Calculated properties

## Ba2 O6 Sb1 Y1 [R-3, no. 148]
r²SCAN results
bulk modulus B: 145 GPa

## Cs2 F5 Mo1 O1 [I4mm, no. 107]
GGA-PBEsol results
remark: without LO-TO splitting
highest-frequency Γ mode without LO–TO splitting: 936 1/cm

## Ir1 Ru5 W2 [Amm2, no. 38]
r²SCAN results
density of states within about 0.2 eV of the Fermi energy: 0.803 states/eV per atom

## Br1 Cs1 O6 Pd1 [P312, no. 149], on the lattice of CsPdO6I
GGA-PBEsol results
lowest optical-branch frequency at the BZ center (negative for an imaginary mode): 46.08 1/cm

## Cu1 Hf1 Zn2 [F-43m, no. 216]
PET-OMat-S (machine-learned potential) results
E_f: -0.2 eV atom⁻¹

## Lu2 O2 Te1 [P-3m1, no. 164]
HSE results
calculated band gap: 1.0 eV

## Heusler FeCo2Ga
HSE results
density of states within about 0.2 eV of the Fermi energy: 0.648 states/eV per atom
spin polarization near the Fermi level: -63.32 %
maximum spin magnetic moment on a single atom: 3.255 Bohr magnetons

## ordered HfTaSe0.75S0.25 [I4mm, no. 107]
MACE-MPA-0 (machine-learned potential) results
remark: doubtful: it includes the strain energy of another functional's geometry
E_f: -0.8 eV atom⁻¹

## Al1 Au1 Se2 [P4_2/m, no. 84]
mBJ results
hole eff. mass (directional harmonic avg.): 0.828 m_e

## Br1 F2 I1 O2 Pb4 [Cmm2, no. 35]
SevenNet-0+D3(BJ) (machine-learned potential) results
isotropic shear modulus μ (Hill approximation): 14.99 GPa
VRH Young's modulus: 38.90 GPa
Γ-point frequency of the computational cell's topmost phonon branch: 413.1 1/cm
ΔH_mix relative to Pb2OFI (Cmme) and Pb2OFBr (Cmme): 3.249 meV per atom
Poisson's ratio νH in the Hill approximation: 0.297
polycrystalline longitudinal sound velocity: 2.533 km s⁻¹

## YW2Si2C [P4/mmm]
r²SCAN results
intrinsic resistivity at 300 K: 43 micro-ohm cm

## Cd3Mg4S6Se [R3m]
DD-RSH-CAM results
calculated smallest direct gap: 3.693 eV

## LaAlO3 [R-3]
GGA-PBEsol results
atomic volume: 12 Å^3/atom
experiment: LaAlO3 (Pm-3m): volume 11.08 Å³/atom (diffraction)

## SnCo3Ge2 [P6/mmm]
GGA-PBEsol results
second-order elastic constant C33: 325.3 GPa
second-order elastic constant C44: 88.95 GPa
Poisson's ratio νH in the Hill approximation: 0.253
polycrystalline longitudinal sound velocity: 5.966 km s⁻¹
vt (polycrystal): 3.432 km s⁻¹
Debye temperature derived from elastic moduli: 469.0 K

## rock-salt ZrN [Fm-3m], +4.5% shear strain between [001] and [110]
AM05 results
calculated band gap: 0.0 eV
experiment: unstrained ZrN (Fm-3m): band gap 0 eV (a metal, no gap)

## Cd1 Pd1 Ti6 [Pm-3, no. 200]
r²SCAN results
E_f: -0.2 eV atom⁻¹

## Cd1 La1 Mg1 Sc1 [F-43m, no. 216], +1% uniaxial strain along [100]
r²SCAN results
mass density: 4.958 g cm⁻³
avg. NN distance rNN: 3.257 angstrom
minimum distance from Cd to its nearest neighbors: 3.254 angstrom
largest Cd–ligand distance in the first coordination shell: 3.281 angstrom
mean strain normal to the load axis: -0.293 %

## F1 H1 O1 Th1 [R-3m, no. 166]
SevenNet-0+D3(BJ) (machine-learned potential) results
bulk modulus B: 56 GPa

## Ru2W3C2N3 [P-6m2]
DFT-LDA results
calculated band gap: 0.0 eV

## B2 O6 Pb1 Sn1 [R-3, no. 148]
r²SCAN results
εs: 14

## Na2 O2 Pt1 [P-3m1, no. 164]
GGA-PBEsol results
remark: doubtful: the cell is unstable against strain in DFT
second-order elastic constant C11: 45.49 GPa
second-order elastic constant C12: 97.37 GPa
second-order elastic constant C13: 11.87 GPa
second-order elastic constant C33: 37.38 GPa
second-order elastic constant C44: 3.25 GPa

## Cu1 Ir1 Sc1 [Cmcm, no. 63]
HSE results
lowest optical-branch frequency at the BZ center (negative for an imaginary mode): 88.25 1/cm

## CuAl2-type Ta2Ni [I4/mcm, no. 140], -1% biaxial strain in the (100) plane
SevenNet-l3i5 (machine-learned potential) results
strain-induced change in total energy: 1.966 meV per atom
direction-averaged in-plane stress σip (positive for tension): -2.026 GPa

## MgHgS2 [Cm]
r²SCAN results
me*: 0.20 m_e